First-principles data

r2SCAN+rVV10 predicts that α-NaVO3 in C2/c has a mean atomic volume of 13.4 A^3/atom. Experimentally, NaVO3 (Cc) has a volume of 13.74 Å³/atom (diffraction).
DFT-PBEsol predicts that KI5O13 in C2, no. 5 has a mean atomic volume of 16.0 A^3/atom.
DFT (r2SCAN) predicts that W2Re2Al11 in P-1, no. 2 has a mean atomic volume of 15.3 A^3/atom.
DFT (r2SCAN) predicts that Na5AsS4F2 in Amm2, no. 38 has a mean atomic volume of 20.4 A^3/atom.